## Ni₂Sc₃Zn (P4/mmm, no. 123), -1.2% (100) biaxial strain
PET-OMat-S (machine-learned potential) results
remark: without LO-TO splitting
highest Γ-point phonon frequency: 262 cm-1

## AsBSi₂ (I4̄2d, no. 122), +1% (100) biaxial strain
DFT-LDA results
remark: without LO-TO splitting
highest Γ-point phonon frequency: 741 cm-1

## Ba₂LaO₆Ta (I4/m, no. 87)
HSE06 hybrid DFT results
remark: without LO-TO splitting
highest Γ-point phonon frequency: 799 cm-1

## GaLiSSe (I2₁2₁2₁, no. 24), -3% (010) biaxial strain
GGA-PBEsol results
remark: without LO-TO splitting
highest Γ-point phonon frequency: 397 cm-1

## SnV₂ (I4/mmm, no. 139), -1% (100) biaxial strain
GAM results
remark: without LO-TO splitting
highest Γ-point phonon frequency: 303 cm-1

## MgYScHfO6 (R3), -3.6% biaxial strain in the (0001) plane, other dimensions held
GGA-PBEsol results
remark: without LO-TO splitting
highest Γ-point phonon frequency: 725 cm-1

## Ti2SnN (R-3m)
PET-OMAD-S (machine-learned potential) results
remark: without LO-TO splitting
highest Γ-point phonon frequency: 574 cm-1

## AlRuTi (Cmcm, no. 63)
GGA-PBEsol results
remark: without LO-TO splitting
highest Γ-point phonon frequency: 474 cm-1

## Mg4Se3O (P-43m)
DFT-LDA results
remark: without LO-TO splitting
highest Γ-point phonon frequency: 422 cm-1

## CdHgSeTe₃Zn₂ (Cm, no. 8), under biaxial strain of +2% in the (001) plane, other dimensions fixed
Stillinger-Weber (force field) results
remark: without LO-TO splitting
highest Γ-point phonon frequency: 279 cm-1

## Cl₂I₄K₂Sn (C2/m, no. 12)
PET-OMat-S+D3(BJ) (machine-learned potential) results
remark: without LO-TO splitting
highest Γ-point phonon frequency: 256 cm-1

## CdIn₂O₆Si (R3̄, no. 148)
r2SCAN meta-GGA results
remark: without LO-TO splitting
highest Γ-point phonon frequency: 737 cm-1

## CsTe₃V (C222₁, no. 20)
GGA-PBEsol results
remark: without LO-TO splitting
highest Γ-point phonon frequency: 311 cm-1

## BaScLiSSe2 (Cmcm), -1% biaxial strain in the (100) plane
GGA-PBEsol results
remark: without LO-TO splitting
highest Γ-point phonon frequency: 453 cm-1

## La2YO3 (P-3m1), +2.4% biaxial strain in the (0001) plane, other dimensions held
GGA-PBEsol results
remark: without LO-TO splitting
highest Γ-point phonon frequency: 346 cm-1

## scandium orthovanadate (P2/c, no. 13), uniaxial strain ∥ [010]: -0.8%
GGA-PBEsol results
remark: without LO-TO splitting
highest Γ-point phonon frequency: 848 cm-1
observed: unstrained ScVO4 (I41/a): highest zone-centre phonon 826.1 cm⁻¹ (powder, Raman)

## Te (P3121)
PET-OMat-S (machine-learned potential) results
remark: without LO-TO splitting
highest Γ-point phonon frequency: 134 cm-1
observed: highest zone-centre phonon 141 cm⁻¹ (Raman at room temperature)

## Zr3SSe5 (P3m1), -1% biaxial strain in the (0001) plane
rVV10 results
remark: without LO-TO splitting
highest Γ-point phonon frequency: 303 cm-1

## Cd₂HgS₂Te (Imm2, no. 44), under biaxial strain of +3% in the (010) plane, other dimensions fixed
Stillinger-Weber (force field) results
remark: without LO-TO splitting
highest Γ-point phonon frequency: 344 cm-1

## As₂BaSc₂ (I4/mmm, no. 139)
GGA-PBEsol results
remark: without LO-TO splitting
highest Γ-point phonon frequency: 292 cm-1

## Ag₄Sb₂Sr (R3̄m, no. 166)
r2SCAN meta-GGA results
remark: without LO-TO splitting
highest Γ-point phonon frequency: 140 cm-1

## In2GaAs3 (I-4m2)
r2SCAN meta-GGA results
remark: without LO-TO splitting
highest Γ-point phonon frequency: 245 cm-1

## Ag₅Ba₂LaSSe₅ (Cm, no. 8), +0.5% (010) biaxial strain
r2SCAN meta-GGA results
remark: without LO-TO splitting
highest Γ-point phonon frequency: 224 cm-1

## In2S3 (R-3c), at 4 GPa
r2SCAN meta-GGA results
remark: without LO-TO splitting
highest Γ-point phonon frequency: 368 cm-1
observed: In2S3 (tetragonal defect spinel, I41/amd) at ambient pressure: highest zone-centre phonon 367 cm⁻¹ (Raman scattering)